DFT results

At the RPBE level, tetragonal zircon VBiO4 shows a cell volume per atom of 15.2 Å^3/atom. Experiment gives it a volume of 14.63 Å³/atom (diffraction). According to PBE0, marcasite FeTe2 has a calculated smallest direct band-gap energy Eg,dir of 2.36 eV.